First-principles data

r2SCAN+rVV10 gives GaC$_{4}$N$_{2}$H$_{4}$I$_{3}$ (P$\bar{1}$, no. 2) a volume of 19.1 Å³ per atom. Experiment gives it a volume of 19.56 Å³/atom (123 K, diffraction).
r2SCAN+U+rVV10 predicts that MgNiCo5O12 (P1) has a K/μ of 1.74, a P-wave velocity V$_{P}$ of 5.87 km/s, a shear sound velocity of 3.35 km/s, an average elastic wave velocity v$_{m}$ of 3.72 km/s, a Debye characteristic temperature of 519 K and a minimum lattice contribution to the thermal conductivity of 1.5 W m-1 K-1.
r²SCAN predicts that Rb(H$_{2}$SeO$_{3}$)(HSeO$_{3}$) (P2$_{1}$2$_{1}$2$_{1}$, no. 19) has an electron effective mass along [100] of 6.5 m0, an effective electron mass in the b direction of 8.7 m0 and an effective mass of electrons along the crystallographic c axis of 14 m0.
r²SCAN gives YIr2AlB (Cmcm) a lightness in the CIE L*a*b* color space of 73, a CIELAB a* (+ red, − green) of 2, a b* value of 2 and a chroma in the CIE L*a*b* colour space of 3.